{"formula": "Mg2Zn4SeTe5", "sg": "P3m1, no. 156", "case": "neutral Zn_Mg defect (site 1 of 2), 36 atoms per supercell", "xc": "HSEsol", "calculated widest gap in the density of states around E_F [eV]": 1.657, "calculated HOMO-LUMO gap [eV]": 1.657}
{"formula": "HgZn4S4Se", "sg": "R3m", "xc": "HSE06", "calculated widest gap in the density of states around E_F [eV]": 1.858, "calculated HOMO-LUMO gap [eV]": 1.858}
{"formula": "gallium selenide", "sg": "P-6m2, no. 187", "xc": "HSE06+D3(BJ)", "calculated widest gap in the density of states around E_F [eV]": 1.847, "calculated HOMO-LUMO gap [eV]": 1.847, "observed": "band gap 2.1 eV (layered bulk, photoluminescence)"}
{"formula": "In5GaP2Sb4", "sg": "Pmm2, no. 25", "case": "Mg_In defect (site 4 of 5), 1 of 10 replaced", "xc": "HSE12", "remark": "doubtful: the cell isn't fully relaxed", "calculated widest gap in the density of states around E_F [eV]": 0.344, "calculated HOMO-LUMO gap [eV]": 0.000, "total magnetization of the cell [Bohr magnetons]": 0.250, "maximum spin magnetic moment on a single atom [Bohr magnetons]": 0.100}